First-principles data

According to G0W0@r2SCAN, Na2Nb4O11 (Cmm2) has a least direct gap by G0W0 from r2SCAN of 4.60 eV and an excess of the least direct gap over the band gap by G0W0 from r2SCAN of 1.01 eV. Measurements on Na2Nb4O11 (C2/c) find a band gap of 3.6 eV (powder). According to G0W0@r2SCAN, PdGe2Se4 (P2/m) (start: r²SCAN) has a least direct gap by G0W0 from r2SCAN of 1.76 eV and an excess of the least direct gap over the band gap by G0W0 from r2SCAN of 0.35 eV. According to G0W0@r2SCAN, CsPb2Ta3O10 (P4/mmm) (start: r²SCAN) has a least direct gap by G0W0 from r2SCAN of 4.42 eV and an excess of the least direct gap over the band gap by G0W0 from r2SCAN of 0.87 eV. At the G0W0@r2SCAN level, Na3H(OH)2 (Cm) shows a least direct gap by G0W0 from r2SCAN of 7.66 eV and an excess of the least direct gap over the band gap by G0W0 from r2SCAN of 0.90 eV.